Ge5Sn (P2/m) | DFT (LDA) (remark: doubtful: it includes the strain energy of another functional's geometry) | enthalpy of formation: 0.03 eV per atom
Sn2Hf4SiGeO16 (P-4m2), uniaxial strain ∥ [110]: -0.8% | DFT-PBEsol | energy difference ΔE with respect to the unstrained lattice: 0.248 meV per atom | uniaxial stress (tension positive): -0.764 GPa
Ba3VMnO8 (R3m), on the lattice of Sr3VMnO8 | DFT-PBEsol | maximum atom-resolved spin moment: 1.544 μB
ZrHfBa2O6 (P4/mmm) | HSEsol | calculated energy gap: 4.73 eV
anatase TiO2 (I41/amd), +2.4% uniaxial strain along [001] | Buckingham (force field) | V/N: 11.5 Å3/atom; vs expt.: unstrained TiO2 (I41/amd): volume = 11.17 Å³/atom (diffraction)
GeCSi6 (Pm), (001)-plane biaxial strain: -3% | DFT-PBE | maximum first-shell Ge–neighbour separation r_max: 2.076 Å | perpendicular strain ε⊥ along the (001) normal: 1.966 %
TiCoCsF7 (Cmcm) | PBE+U | maximum atom-resolved spin moment: 2.780 μB
Cs2Sn2PtS4 (Fmmm) | DFT-r2SCAN | density ρ: 4.584 g/cm³ | mean nearest-neighbor separation: 2.700 Å | a: 5.942 Å | cell length b: 13.70 Å | c-axis lattice parameter: 14.72 Å | avg. NN distance at the Sn site (4 neighbors): 2.802 Å
SnZrHf2O8 (I-42m) | DFT-PBEsol | V/N: 11.1 Å3/atom
Sn5CuO6 (P4mm), +2.4% biaxial (001) strain at constant perpendicular cell length | rev-vdW-DF2 | near-Fermi-level density of states (DOS, window half-width ≈ 0.4 eV): 0.158 states/eV per atom | energy difference ΔE with respect to the unstrained lattice: 10.79 meV per atom | direction-averaged in-plane stress σip (positive for tension): 4.233 GPa
AlIn5N6 (P3m1), (0001)-plane biaxial strain: -0.75% | PBEsol+D3 (remark: doubtful: the gap is so narrow that the bands may be crossed or inverted) | calculated minimum direct band gap: 0.071 eV
Mg4Ag3Au (Im-3m), -0.75% biaxial strain in the (001) plane | DFT-r2SCAN (remark: doubtful: the k-mesh, or the interpolation on it, may be too coarse) | density ρ: 7.238 g/cm³ | mean nearest-neighbor separation: 2.845 Å | shortest Mg nearest-neighbour distance: 2.845 Å | maximum first-shell Mg–neighbour separation r_max: 2.845 Å | perpendicular strain ε⊥ along the (001) normal: 0.818 %
MoTaV2O8 (Cmmm), [100] axis strained by -2.25%, remaining dimensions unchanged | DFT-PBE | near-Fermi-level density of states (DOS, window half-width ≈ 0.4 eV): 0.491 states/eV per atom | degree of spin polarisation around EF: 73.63 % | maximum atom-resolved spin moment: 1.517 μB | energy difference ΔE with respect to the unstrained lattice: 10.07 meV per atom | uniaxial stress (tension positive): -12.66 GPa
Pb2ZrNbO6 (P4/mmm), +2% uniaxial strain along [001] | TPSS | near-Fermi-level density of states (DOS, window half-width ≈ 0.2 eV): 0.344 states/eV per atom | energy difference ΔE with respect to the unstrained lattice: 4.348 meV per atom | uniaxial stress (tension positive): 5.033 GPa
ZnFe3 (Fm-3m), at 5 GPa | DFT-PBEsol | calculated energy gap: 0.00 eV
tin(IV) selenide, atomically thin sheet, +1.5% in-plane biaxial strain | DFT-HSE06 | E_vac − E_VBM: 6.63 eV
Ag3In3N2Bi2 (P4mm) | PET-OMat-S (machine-learned potential) | enthalpy of formation: 0.45 eV per atom
W4TaN5 (R-3m), at 8 GPa | DFT-r2SCAN | near-Fermi-level density of states (DOS, window half-width ≈ 0.2 eV): 0.615 states/eV per atom
GeSiO4 (P2_1), uniaxial strain ∥ [100]: -1.5% | DFT-PBEsol | me*: 0.56 m_e
Ga5CoSc (P4/mmm) | MACE-MPA-0 (machine-learned potential) | V/N: 16.3 Å3/atom
NbTaN2 (Amm2), uniaxial strain ∥ [100]: -1% | MACE-MPA-0 (machine-learned potential) | V/N: 10.8 Å3/atom
L12 ZnPt3 (Pm-3m), cell parameters taken from Pt3Ag | PW91 | Poisson's ratio (Voigt–Reuss–Hill average): 0.353 | longitudinal wave speed cL in a polycrystal: 3.633 km s⁻¹ | isotropic aggregate VS: 1.731 km s⁻¹ | Debye temperature (elastic): 229.9 K
AlScLu2O6 (R-3), [1-100], [0001] shear strain component = +0.75% | PET-OMAD-S (machine-learned potential) | energy difference ΔE with respect to the unstrained lattice: 0.087 meV per atom | shear component of the stress tensor: 0.377 GPa
cubic zirconium mononitride | TPSS | enthalpy of formation: -1.86 eV per atom; vs expt.: formation enthalpy = -368.4 kJ/mol (298 K)
LaNiO3 (Pm-3m) | DFT-PBE (remark: doubtful: it includes the strain energy of another functional's geometry) | enthalpy of formation: -2.09 eV per atom
VTaC2 (R-3m) | PET-OMat-S (machine-learned potential) | enthalpy of formation: -0.52 eV per atom
α-Pd3Nb | DFT (LDA) | calculated energy gap: 0.00 eV
MoTiSi4 (Amm2), (001)-plane biaxial strain: +1% | PET-MAD-S 1.6 (machine-learned potential) | V/N: 14.0 Å3/atom
zirconium orthosilicate (P6_3mc) | SevenNet-0 (machine-learned potential) | V/N: 24.0 Å3/atom; vs expt.: ZrSiO4 (I41/amd): volume = 10.95 Å³/atom (diffraction)
Pt2SnS6 (P-31m), (0001)-plane biaxial strain: -2% | DFT (LDA) (remark: doubtful) | directionally averaged hole effective mass (harmonic mean): 0.878 m_e
Mo3WSe6Te2 (P3m1) | rev-vdW-DF2 | enthalpy of formation: -0.52 eV per atom
VGe3 (Pm-3n), +1.5% uniaxial strain along [111] | DFT-r2SCAN (remark: doubtful) | degree of spin polarisation around EF: -13.13 %